| Crystal | Space group | Functional | Remark | Calculated bandgap [eV] | lab value |
|---|---|---|---|---|---|
| LiPdH$_{2}$ (lithium palladium hydride) | R-3m | DFT-r2SCAN | - | 0.00 | - |
| LiCa$_{2}$C$_{12}$As | P-3m1 | DFT-r2SCAN | - | 0.00 | - |
| Be$_{4}$WO$_{7}$ (beryllium tungsten oxide) | F-43m | DFT-HSE06 | - | 4.06 | - |
| Tm-Ni-Sn compound Tm$_{2}$NiSn$_{6}$ | Cmmm | DFT-r2SCAN | 4f levels left out | 0.00 | - |
| In2GeSiSe2 | R3m | HSE06+D3 | - | 1.23 | - |
| BiCuTe2 | P3m1 | DFT-HSE06 | without spin-orbit coupling | 1.06 | - |
| Tl$_{2}$HfSi$_{3}$O$_{9}$ | P6$_{3}$/m | DD-r²SCANH with spin-orbit coupling | - | 5.59 | - |
| Pt2GaAsS2 | P21 | DFT-HSE06 | - | 0.28 | - |
| CdZnSe$_{2}$ (cadmium zinc selenide) | P3m1 | DFT-r2SCAN | - | 1.24 | CdZnSe2 (alloy, F-43m): band gap = 2.1 eV (experimental value quoted from Adachi's 2009 compilation) |
| MnCoP4 | P21212 | DFT-HSE06 | - | 0.24 | - |
| HgZn$_{3}$Sb$_{8}$ (mercury zinc antimonide) | P2$_{1}$ | DFT-HSE06 | - | 1.02 | - |
| LaNbO$_{4}$ (lanthanum niobium oxide) | Cmc2$_{1}$ | r²SCANh | - | 4.29 | LaNbO4 (monoclinic fergusonite, C2/c): band gap = 4.35 eV (powder, UV-vis diffuse reflectance) |
| CoRhSe3 | R-3 | DFT-HSE06 | - | 0.11 | - |
| 15R-ZnS | R3m | r²SCANh | - | 3.43 | ZnS (phase not stated): band gap = 3.7 eV (bulk) |
| PdSiSe | Pca2$_{1}$ | DFT-r2SCAN | - | 0.24 | - |
| CaBe$_{2}$Sb$_{2}$ (calcium beryllium antimonide) | C2/m | DFT-HSE06 | - | 0.74 | - |
| MgZr$_{3}$N$_{4}$ (magnesium zirconium nitride) | I4/mmm | DFT-r2SCAN | - | 0.00 | - |
| CdGe$_{2}$Se$_{2}$ | P-3m1 | DFT-HSE06 | - | 0.00 | - |
| Y$_{8}$AuP$_{3}$S$_{4}$ | R-3m | DFT-r2SCAN | - | 0.00 | - |
| Zr$_{4}$N$_{3}$ (zirconium nitride) | I4/mmm | DFT-r2SCAN | - | 0.00 | - |
| SrAl$_{4}$O$_{7}$ (strontium aluminum oxide) | C2/c | DFT-HSE06 | - | 5.55 | SrAl4O7 (C2/c): optical gap = 5.11 eV (powder, doped with 15% Dy3+, combustion synthesis, UV absorption) |
| Ge$_{2}$AsTe | R-3m | r²SCAN+rVV10 | - | 0.00 | - |
| ZnGa$_{2}$GeAs$_{4}$ | I-42m | DFT-r2SCAN | - | 0.72 | - |
| CaPt$_{2}$AuB (calcium platinum gold boride) | Pmm2 | DFT-r2SCAN | - | 0.00 | - |
| MgIn$_{2}$Cl$_{6}$ (magnesium indium chloride) | R3 | DFT-HSE06 | - | 2.22 | - |
| Mg-Au-Ga compound Mg$_{3}$AuGa$_{3}$ | C2/m | DFT-r2SCAN | - | 0.00 | - |
| SnSeS | P-3m1 | DFT-HSE06 | - | 1.28 | SnSeS (alloy, P-3m1): band gap = 1.59 eV (nanostructure, diffuse reflectance) |
| PrCdZnFeO$_{6}$ | P2$_{1}$ | DFT-r2SCAN | 4f levels left out | 1.33 | - |
| majindeite (Mg$_{2}$Mo$_{3}$O$_{8}$) | - | DFT-HSE06 | - | 3.04 | - |
| HgCdSeS | R3m | HSEsol | - | 0.60 | - |
| ZnSiAs$_{2}$ | P-42c | DD-RSH-CAM with spin-orbit coupling | - | 0.85 | ZnSiAs2 (chalcopyrite, I-42d): band gap = 1.7 eV (300 K, direct) |
| TlReO$_{4}$ (thallium rhenium oxide) | I4$_{1}$/a | DFT-HSE06 | - | 3.75 | - |